Simulation summary

formula & space group & case & functional & remark & ionisation energy [eV] & experiment \\
\hline
rock salt RbCl(001) surface & Fm-3m & 6.7 Å film & MS2 & - & 6.18 & - \\
hexagonal Na$_{3}$Bi(0001) surface & P6$_{3}$/mmc & 19.3 Å film & LAK & - & 2.83 & - \\
InGaS$_{3}$(10-10) surface & R32 & 7.4 Å film & HSE06@PBE & - & 6.99 & - \\
BiSbSe$_{2}$Te & R3m & freestanding sheet, 2 layers & PBE+D3(BJ) & - & 5.28 & - \\
ZrO$_{2}$(010) surface & Pnma & 4.0 Å film & HSE06 & - & 8.43 & - \\
TlInI2 & - & sheet & r²SCAN & doubtful & 5.13 & - \\
Al4P3As & R3m & (11-20) surface, 7.9 Å film & PBE+D3(BJ) & - & 5.63 & - \\
InGaAlAs$_{3}$(11-20) surface & P3m1 & 8.2 Å film & rSCAN & - & 5.40 & - \\
WMoTe2S2 & - & sheet & HSEsol & - & 5.37 & - \\
Cd2SeTe & P3m1 & (11-20) surface, 9.1 Å film & HSE06@PBE & - & 6.06 & - \\
Pb3SSe2 & Immm & (100) surface, 8.5 Å film & GGA-PBEsol & - & 4.63 & - \\
ScGaO3 & R-3 & (11-20) surface, 7.8 Å film & LDA & - & 6.94 & - \\
InGaNAs(11-20) surface & P3m1 & 7.4 Å film & GGA-PBE & - & 4.70 & - \\
AgAsO$_{2}$(001) surface & C2 & 6.3 Å film & AM05 & - & 5.04 & - \\
In$_{3}$GaSe$_{3}$S & - & freestanding sheet & GGA-PBEsol & doubtful & 5.91 & - \\
HfSTe & - & freestanding sheet, under +2.4% of biaxial strain in its plane & GGA-PBE & - & 4.64 & - \\
InGa$_{2}$As$_{2}$Sb(11-20) surface & P3m1 & 8.5 Å film & HSE06+D3(BJ) & - & 5.17 & - \\
SiAs & - & sheet & WC & - & 5.36 & - \\
LiBiCl$_{4}$ & C2/m & freestanding sheet, 2 layers & PBEsol+D3(BJ) & - & 7.43 & - \\
orthorhombic perovskite ScAlO$_{3}$(001) surface & - & 9.9 Å film & GGA-PBE & - & 6.33 & - \\
Na$_{3}$VO$_{4}$(100) surface & I-42m & 5.0 Å film & r²SCAN & - & 4.84 & - \\
MgZnO$_{2}$(11-20) surface & R3m & 6.5 Å film & GGA-PBEsol & - & 5.37 & - \\
In$_{4}$Te$_{3}$S & - & freestanding sheet & GGA-PBE & doubtful & 5.12 & - \\
In$_{2}$GaP$_{3}$(010) surface & Imm2 & 6.1 Å film & GGA-PBEsol & - & 5.04 & - \\
Sn$_{3}$PbS$_{2}$Se$_{2}$ & - & freestanding sheet & HSE06 & doubtful: the step to a band edge, which was taken from another method's bands, may not hold here & 4.71 & - \\
rutile TiO$_{2}$(110) surface & - & 6.5 Å film & PW91 & - & 7.51 & ionisation energy 8.2 eV ((110) face) \\
HgZnTe$_{2}$(11-20) surface & R3m & 8.8 Å film & LDA & - & 5.22 & - \\
SiSn(0001) surface & P-6m2 & 13.9 Å film, hydrogen-capped & r²SCAN & - & 4.50 & - \\
HgZn$_{3}$S$_{4}$(11-20) surface & P3m1 & 3.9 Å film & HSE06@PBE & - & 6.94 & - \\
In2AsSb & P3m1 & (11-20) surface, 9.0 Å film & r²SCAN & - & 5.12 & - \\
Si-I(001) surface & - & 8.2 Å film, hydrogen-capped & HSE06@PBE & - & 5.51 & - \\
InAlN$_{2}$(11-20) surface & P3m1 & 5.0 Å film & GGA-PBEsol & - & 5.22 & - \\